Simulation summary

When NaTlSe3 (Cm, #8) is calculated with M06-HF, the calculated E_gap is 5.48 eV.
We ran hybrid DFT (HSE06) on MgCdZn2Se4 (I-42m, #121) and found that its ΔEf is -0.97 eV/atom.
When SrSeO4 (I4_1/amd, #141) is calculated with GW (G₀W₀@HSE06), the calculated minimum vertical band gap is 7.610 eV.
When Hf3TaN (Pm-3m, #221) is calculated with DFT (r2SCAN) (remark: without LO-TO splitting), the highest-frequency Γ mode without LO–TO splitting is 523 cm⁻¹.
We ran PET-OMat-S (machine-learned potential) on YCdGa (P6_3mc, #186) (4 GPa) and found that its volume is 21.6 A^3/atom.
When HfZr4MoN6 (P3m1, #156) is calculated with DFT (LDA), the volume is 11.2 A^3/atom.
When SrCaPt3Zn (R3m, #160) (15 GPa) is calculated with DFT (r2SCAN), the dilatation ΔV/V is -9.736 %.
We ran DFT (PBEsol) on CaAu3B (P4mm, #99) and found that its bulk modulus K is 122 GPa.
When Hf4S5Te3 (Pm, #6) ([100] axis strained uniaxially by +1.6%) is calculated with SCAN, the electronic DOS in a window of about ±0.4 eV centered on the Fermi energy is 0.133 states/eV per atom.
We ran MACE-MPA-0 (machine-learned potential) on PtAsTe (Pmn2_1, #31) (remark: without LO-TO splitting) and found that its highest-frequency Γ mode without LO–TO splitting is 203 cm⁻¹.
When MgZn3Te4 (P-4m2) is calculated with MS-B86bl, the volume is 30.4 A^3/atom.
When pseudocubic Si3P4 (P-43m, #215) is calculated with DFT (r2SCAN), the volume is 18.7 A^3/atom.
When TiAg (Pmma, #51) is calculated with rMS-RPBEl, the volume is 17.3 A^3/atom. As measured, TiAg (P4/mmm) has a volume of 17.17 Å³/atom (diffraction).
When CuAuIn4 (P4/mmm, #123) is calculated with OFR2, the electronic DOS in a window of about ±0.2 eV centered on the Fermi energy is 0.341 states/eV per atom.
When Sr3Ti2PbO9 (P-3m1, #164) is calculated with r2SCAN+rVV10, the ΔEf is -2.97 eV/atom.
We ran DFT (PBEsol) on Zn6SSeTe4 (P3m1, #156) and found that its ΔEf is -0.47 eV/atom.